DFT results

B2 ScCu (Pm-3m) was studied in r²SCAN, where its atomic volume equals 17.0 Å³ per atom. Experimentally, it has a volume of 17.26 Å³/atom (diffraction).

ordered W0.25Mo0.75 (Fm-3m) was studied in r²SCAN, where its K0 equals 285 GPa.

Ni2TeS (Pc) (no spin) was studied in r2SCAN+rVV10, where its heat of formation equals -0.24 eV/atom.

Within r²SCAN, Al2 Hg1 Nb2 Si2 Zn2 (Cmcm) is found to have a volumetric mass density of 7.14 g/cm³, a formation energy with respect to competing phases of 102 meV atom⁻¹, a cohesive energy Ec of 3.90 eV/atom and a DOS at the Fermi level of 0.18 per eV per atom.

The (001) surface of Ca3Zn2S5 (Pnma) was studied in r²SCAN, where its surface formation energy equals 1.10 J/m2.

Within a test of r2SCAN+U's magnetic order (no splitting calculated), RbKMnV2O7 (P42/mnm) is found to have a HSE06-calculated average altermagnetic (AM) splitting of opposite-spin bands of 0.000 eV.

Within r²SCAN, Mg1 Pb1 Tb1 (I4/mmm) is found to have an atomic volume of 26.3 Å³ per atom.

Within r2SCAN+rVV10, La1 Nb1 S6 Sc2 (C2/m) is found to have a heat of formation of -2.02 eV/atom.

Within r²SCAN, N8 Nb4 Zr3 (Cm) is found to have a calculated band-gap energy of 0.17 eV.

Within the RPA on the volume (on r2SCAN's orbitals), Fr2 H1 Sb1 (I4mm) is found to have a volume in the random-phase approximation of 48.35 Å³ per atom.

Within r2SCAN+U, tetragonal MgMn2O4 is found to have a max. atomic moment of 3.33 Bohr magnetons, a magnetization of 0.00 T and an energy of the lowest non-ferromagnetic order relative to the ferromagnetic state of -46 meV per magnetic atom. Measurements on MgMn2O4 (phase not stated) find a saturation moment per atom of 0.029 μB (4.2 K, approximate).

N4 Si1 W1 Zn1 (I212121) was studied in r²SCAN, where its heat of formation equals -0.59 eV/atom.

Within r²SCAN, Co1 Fe5 Sn2 (Amm2) is found to have a shear modulus μ of 57 GPa and a tensile modulus of 147 GPa.

NiBeSi (Pnma) was studied in r²SCAN, where its K0 equals 174 GPa.

Within r²SCAN, the (01-15) surface of U4Co3Ni (R3m) is found to have a surface formation energy of 2.06 J/m2.

C1 Ca1 Cl1 Sc1 (P63mc) was studied in HSE06, where its calculated smallest direct band-gap energy Eg,dir equals 2.32 eV.